krutaite (CuSe2): calculated and measured properties

Lattice constant a: calculated: DFT (LDA) 5.987 Å; DFT-PBEsol 6.049 Å; DFT-PBE 6.176 Å | experiment: 6.116 Å (krutaite)
Debye temperature: calculated: DFT (r2SCAN) 266 K; DFT-PBEsol 272.5 K; PET-OMAD-S (machine-learned potential) 236.2 K | experiment: 250 K (calorimetric, low-temperature specific heat)
Band gap: calculated: r2SCAN+rVV10 0.00 eV; hybrid DFT (HSE06) 0.00 eV; DFT-PBEsol 0.00 eV; DFT (r2SCAN) 0.00 eV; DFT (LDA) 0.00 eV; DFT-PBE 0.00 eV; vdW-DF-cx 0.00 eV | experiment: 0 eV (a metal, no gap)